Calculated properties

| Compound | Symmetry | System | Functional | Remark | Volume [Å³ per atom] | lab value |
|---|---|---|---|---|---|---|
| Co5NbRuW | Pmm2, orthorhombic | - | r²SCAN | - | 12.0 | - |
| SrTiO3 | Amm2 | - | GGA-PBEsol | - | 11.8 | SrTiO3 (Pm-3m): volume 11.85 Å³/atom (diffraction) |
| Fe5Ir | Cmmm, orthorhombic | - | MACE-MPA-0 (machine-learned potential) | - | 12.6 | - |
| AgGaSe2 | R-3m | - | PET-OMat-S (machine-learned potential) | - | 25.0 | AgGaSe2 (I-42d): volume 24.26 Å³/atom (diffraction) |
| Al2As5BGa2 | R3m, rhombohedral | uniaxial strain ∥ [0001]: -3.6% | GFN1-xTB (tight binding) | - | 20.5 | - |
| CSi2Ti2V2 | Cm, monoclinic | under an applied pressure of 3 GPa | r²SCAN | - | 13.0 | - |
| Ag2Al | I4/mmm, tetragonal | - | HSE | - | 16.6 | - |
| Ti2C (dititanium carbide) | P-3m1, trigonal | - | vdW-DF3-opt2 | - | 13.1 | - |
| CSe2 | P42/mnm | at 2 GPa | rev-vdW-DF2 | - | 25.6 | - |
| HfSiO4 (hafnium(IV) silicate) | I41/amd, tetragonal | uniaxial strain ∥ [001]: -0.5% | AM05 | - | 10.7 | unstrained HfSiO4 (I41/amd): volume 10.73 Å³/atom (diffraction) |
| BaNiPb2 | Cmcm, orthorhombic | uniaxial strain ∥ [100]: -0.5% | r²SCAN | - | 28.3 | - |
| C4H5BrN2O | P-1, triclinic | under an applied pressure of 2 GPa | PET-MAD-S 1.6+D3(BJ) (machine-learned potential) | - | 9.5 | C4H5BrN2O (P-1) at ambient pressure: volume 11.53 Å³/atom (293 K, diffraction) |
| Cd2In3MnZn | C2/m, monoclinic | - | r²SCAN | - | 22.3 | - |
| BaCa3Cu2Rh6 | R3m, rhombohedral | uniaxial strain ∥ [0001]: -2.4% | MACE-MPA-0 (machine-learned potential) | - | 18.4 | - |
| AgCuI4Mg | C2, monoclinic | - | r²SCAN | - | 35.2 | - |
| GeSiTa | P3112, trigonal | uniaxial strain ∥ [0001]: -1.6% | PET-OMAD-S (machine-learned potential) | - | 14.9 | - |
| Al2AsGa2N2P | Amm2, orthorhombic | Amm2-ordered, unlike-pair fraction 67% | MACE-MPA-0 (machine-learned potential) | doubtful: it relaxed to a cell whose proportions differ from the given one's by over 8% | 15.8 | - |
| C12H12Br2Cl2CuN2 | P-1, triclinic | under biaxial strain of +3% in the (001) plane | r2SCAN+D3(BJ) | - | 12.3 | unstrained C12H12Br2Cl2CuN2 (P-1): volume 12.40 Å³/atom (111 K, diffraction) |
| Zr2IrNi3 | R-3m | - | r²SCAN | - | 14.5 | - |
| CClN | Pmmn, orthorhombic | - | r2SCAN+D3(BJ) | - | 19.6 | volume 21.63 Å³/atom (diffraction) |
| Ba2La2O5 | P21/c, monoclinic | - | r²SCAN | - | 18.1 | - |
| Co3NiSi8 | Cmmm, orthorhombic | under biaxial strain of -1.6% in the (001) plane | r²SCAN | - | 12.3 | - |
| NiPt2Ta | I4/mmm, tetragonal | uniaxial strain ∥ [001]: +2% | r²SCAN | - | 14.6 | - |
| AgMn2Ta3 | P4/mmm, tetragonal | - | PET-OMat-S (machine-learned potential) | - | 15.6 | - |
| PbCO3 | R32 | - | CHGNet 0.3.0 (machine-learned potential) | - | 15.6 | PbCO3 (Pnma): volume 13.54 Å³/atom (diffraction) |
| Hf4N6NbW | Amm2, orthorhombic | - | GGA-PBEsol | - | 10.9 | - |
| Cu2MnS3SeSi | Cm, monoclinic | under an applied pressure of 2.5 GPa | HSE | - | 18.9 | - |
| Au5Zn3 | P4/mmm, tetragonal | - | HSE | - | 16.3 | - |
| Rb2SrZn2S4 | C2/m | - | GGA-PBEsol | - | 25.8 | - |
| NiCo6Al | P4/mmm | - | HSE | - | 11.8 | - |
| AgInTe2 | I-42d | +0.5% biaxial strain in the (100) plane | CHGNet 0.3.0 (machine-learned potential) | - | 35.2 | unstrained AgInTe2 (I-42d): volume 33.02 Å³/atom (diffraction) |
| CsCl-type indium(II) telluride | - | - | r²SCAN | - | 28.8 | InTe (Fm-3m): volume 29.22 Å³/atom (diffraction) |